[r2SCAN] LaAuTe (P4/nmm): volume = 29.3 Å³/atom
[LDA] rock-salt niobium carbide (Fm-3m), uniaxially strained by +1.5% along [111]: volume = 11.1 Å³/atom; vs measured: unstrained NbC (Fm-3m): volume = 11.16 Å³/atom (diffraction)
[Stillinger-Weber (force field)] HgZn4Se2Te3 (R3m), uniaxially strained by -1.2% along [11-20]: volume = 26.8 Å³/atom
[r2SCAN] LaZn4 (I4/mmm): volume = 18.9 Å³/atom; vs measured: LaZn4 (Cmcm): volume = 20.01 Å³/atom (296 K, diffraction)